- ZrSn2GeSi2N8 (#6): PBE calculated energy band gap 1.36 eV
- wurtzite gallium(III) phosphide (#186): r2SCAN calculated energy band gap 1.69 eV [observed: GaP (wurtzite, P63mc): band gap = 2.13 eV (nanostructure, 4 K)]
- Si3GeSn2 (Imm2), (100) surface, 4.1 Å film, hydrogen-capped: LDA calculated energy band gap 1.26 eV
- TiTaNbC3 (#107), (110) facet, slab thickness = 4.4 Å: LDA calculated energy band gap 0.00 eV
- CsCl-type CsBr (Pm-3m), (110) surface, 9.0 Å film: HSE06@PBE calculated energy band gap 4.95 eV [observed: bulk CsBr (Pm-3m): band gap = 7.3 eV]
- BiSb3Te6 (#8), two-dimensional crystal, 2 layers thick: LDA calculated energy band gap 0.43 eV [observed: bulk BiSb3Te6 (alloy, R-3m): band gap = 0.17 eV (FTIR absorption edge)]
- GaAlPSb (#156), (11-20) facet, slab thickness = 8.2 Å: PBEsol calculated energy band gap 1.18 eV
- SnOS (#198), (001) facet, slab thickness = 8.6 Å: HSEsol calculated energy band gap 1.58 eV
- AuI (P42/ncm): HSEsol calculated energy band gap 2.11 eV
- AlBN2 (P3m1): PBEsol calculated energy band gap 4.02 eV
- Bi4S3Te3 (#12), two-dimensional crystal, 1 layer thick: HSE06 calculated energy band gap 0.96 eV [observed: bulk Bi2Te1.5S1.5 (alloy, R-3m): band gap = 0.2 eV (ARPES at 10-80 K)]
- In2SeS (#31): HSE06 calculated energy band gap 1.38 eV